Simulation summary

Pb4S3Te in Cm, neutral S vacancy (6-fold site), 32-atom cell, from the pure elements | HSE06 (remark: doubtful: it includes the strain energy of another functional's geometry) | formation enthalpy 2.16 eV
MgLa3Ce3Sn in P-4m2 | PBEsol+SOC | magnetic moment 0.25 Bohr magnetons per atom
PuIr3B2 in P6/mmm, Pd substituting for Ir, 1 in 18 | HSE06 (remark: doubtful: the cells may be in different spin or electronic states, so their differences needn't come from the stated change) | density of states N(E) averaged over approximately EF ± 0.4 eV 0.217 states/eV per atom | spin polarization P close to the Fermi level 13.69 % | net spin magnetic moment per cell 30.95 μB | largest atomic spin magnetic moment 4.853 μB
HfZr5Ru4 in P4/mmm | PBEsol | c33 251.6 GPa | c44 67.37 GPa | Poisson's ratio (Hill) 0.305
L12 CrPt3 in Pm-3m | LDA | average volume per atom 14.1 Å³/atom; vs measured: volume = 14.52 Å³/atom (diffraction)
TiNbGaAl in Pmmm, No. 47, Zn_Al, 1-in-8 replacement | r2SCAN+SOC | density of states N(E) averaged over approximately EF ± 0.4 eV 0.525 states/eV per atom
KMgSbCl6 in P312, No. 149, Ge_Sb, with 25% germanium | optB86b-vdW | net spin magnetic moment per cell 1.002 μB | largest atomic spin magnetic moment 0.274 μB
LiAlSe2 in I-42d, No. 122, (110)-oriented surface, 4.1 Å thick | HSE06 | computed min. direct gap 4.215 eV; vs measured: bulk LiAlSe2 (Pna21): band gap = 3.6 eV (powder, optical band gap)